Computed values

compound, space group, observed, method, remark, result
rock-salt tin monosulfide, No. 225, "SnS (Pnma): shear modulus = 23.11 GPa (polycrystal, 97% dense, ultrasonic speeds), Young's modulus = 39.6 GPa (ultrasonic pulse echo), Poisson's ratio = 0.251 (polycrystal, 97% dense, ultrasonic longitudinal and transverse speeds)", RPBE, -, polycrystalline shear modulus in the Voigt-Reuss-Hill approximation 29.70 GPa; polycrystalline Young's modulus (Hill) 74.32 GPa; C11 117.1 GPa; C12 16.17 GPa; C44 20.52 GPa; polycrystalline Poisson's ratio ν (Hill average) 0.251
Fe2 O6 Ru1 Sc1, No. 146, -, PET-OMat-S (machine-learned potential), -, polycrystalline shear modulus in the Voigt-Reuss-Hill approximation 63.94 GPa; polycrystalline Young's modulus (Hill) 172.2 GPa; C11 280.1 GPa; C12 156.4 GPa; C13 148.1 GPa; C33 230.8 GPa
Ag1 Cu6 Pt1, No. 187, -, MACE-MPA-0 (machine-learned potential), -, polycrystalline shear modulus in the Voigt-Reuss-Hill approximation 41.88 GPa; polycrystalline Young's modulus (Hill) 114.0 GPa; C11 201.2 GPa; C12 122.8 GPa; C13 89.37 GPa; C33 227.3 GPa
cubic cesium lithium molybdate, -, -, AM05, -, polycrystalline shear modulus in the Voigt-Reuss-Hill approximation 8.81 GPa; polycrystalline Young's modulus (Hill) 24.45 GPa; C11 40.22 GPa; C12 33.99 GPa; C44 17.11 GPa
α-PbO2-type SnO2, Pbcn, "SnO2 (P42/mnm): shear modulus = 101.7 GPa, Young's modulus = 263 GPa (298 K), Poisson's ratio = 0.291 (polycrystal, 293 K), transverse speed of sound = 3.809 km/s (single crystal, Voigt-Reuss-Hill average of ultrasonic elastic constants); SnO2 (rutile, P42/mnm): longitudinal speed of sound = 7.062 km/s (298 K, Hill average from single-crystal constants, ultrasonic pulse)", DFT-r2SCAN, -, polycrystalline shear modulus in the Voigt-Reuss-Hill approximation 91.47 GPa; polycrystalline Young's modulus (Hill) 238.1 GPa; polycrystalline Poisson's ratio ν (Hill average) 0.302; longitudinal sound velocity vl (polycrystalline) 6.768 km/s; transverse sound velocity vt of the polycrystalline aggregate 3.607 km/s
Cd1 Co4 Fe2 Si1, No. 166, -, PET-OMat-S (machine-learned potential), -, polycrystalline shear modulus in the Voigt-Reuss-Hill approximation 73.15 GPa; polycrystalline Young's modulus (Hill) 193.2 GPa; C11 306.7 GPa; C12 126.9 GPa; C13 117.7 GPa; C33 276.3 GPa
Si3 Sn5, No. 156, -, GFN1-xTB (tight binding), -, polycrystalline shear modulus in the Voigt-Reuss-Hill approximation 18.09 GPa; polycrystalline Young's modulus (Hill) 49.00 GPa; C11 74.63 GPa; C12 37.89 GPa; C13 44.27 GPa; C33 114.9 GPa
wurtzite gallium arsenide, -, GaAs (F-43m): Young's modulus = 124 GPa; GaAs (phase not stated): shear modulus = 46.6 GPa (isotropic average), DFT-PBE, -, polycrystalline shear modulus in the Voigt-Reuss-Hill approximation 38.96 GPa; polycrystalline Young's modulus (Hill) 96.62 GPa; C11 119.5 GPa; C12 39.90 GPa; C13 25.31 GPa
ZrPtSi2, Pmn21, -, PET-OMat-S (machine-learned potential), -, polycrystalline shear modulus in the Voigt-Reuss-Hill approximation 54.69 GPa; polycrystalline Young's modulus (Hill) 146.4 GPa; polycrystalline Poisson's ratio ν (Hill average) 0.338; longitudinal sound velocity vl (polycrystalline) 5.003 km/s; transverse sound velocity vt of the polycrystalline aggregate 2.473 km/s; elastic-constant Debye temperature TD 328.7 K
C2 Ga1 Y6 Zn1, No. 225, -, PET-MAD-S 1.6 (machine-learned potential), -, polycrystalline shear modulus in the Voigt-Reuss-Hill approximation 57.05 GPa; polycrystalline Young's modulus (Hill) 139.9 GPa; C11 175.2 GPa; C12 40.08 GPa; C44 50.95 GPa; polycrystalline Poisson's ratio ν (Hill average) 0.226
ScYN2, P3m1, -, MACE-MPA-0 (machine-learned potential), doubtful, polycrystalline shear modulus in the Voigt-Reuss-Hill approximation 54.09 GPa; polycrystalline Young's modulus (Hill) 143.1 GPa; C11 171.8 GPa; C12 129.1 GPa; C13 83.80 GPa; C33 279.2 GPa
Hg1 Mg1 Se1 Te1, No. 160, -, RPBE, -, polycrystalline shear modulus in the Voigt-Reuss-Hill approximation 11.92 GPa; polycrystalline Young's modulus (Hill) 32.18 GPa; C11 57.22 GPa; C12 28.68 GPa; C13 23.30 GPa; C33 56.33 GPa
Ge1 Mg2 O6 Sn1, No. 146, -, DFT-PBEsol, -, polycrystalline shear modulus in the Voigt-Reuss-Hill approximation 99.64 GPa; polycrystalline Young's modulus (Hill) 252.2 GPa; C11 322.0 GPa; C12 122.8 GPa; C13 107.1 GPa
Au1 Cr2 Mn1 O4, No. 12, -, MACE-MPA-0 (machine-learned potential), -, polycrystalline shear modulus in the Voigt-Reuss-Hill approximation 39.61 GPa; polycrystalline Young's modulus (Hill) 107.5 GPa
Bi1 Li2 O6 Sb1, No. 146, -, PET-OMAD-S+D3(BJ) (machine-learned potential), -, polycrystalline shear modulus in the Voigt-Reuss-Hill approximation 31.29 GPa; polycrystalline Young's modulus (Hill) 82.91 GPa; C11 202.9 GPa; C12 89.96 GPa; C13 24.63 GPa; C33 98.96 GPa
zinc-blende cadmium telluride, -, "shear modulus = 14.2 GPa, Young's modulus = 37 GPa (zincblende), C11 = 53.3 GPa (cubic, single crystal, 300 K, ultrasonic or resonance frequency), C12 = 36.81 GPa (zincblende, 298 K), C44 = 19.94 GPa (zincblende, 298 K), Poisson's ratio = 0.41 (zincblende)", PET-OMAD-S (machine-learned potential), -, polycrystalline shear modulus in the Voigt-Reuss-Hill approximation 13.68 GPa; polycrystalline Young's modulus (Hill) 36.92 GPa; C11 51.68 GPa; C12 35.45 GPa; C44 19.40 GPa; polycrystalline Poisson's ratio ν (Hill average) 0.349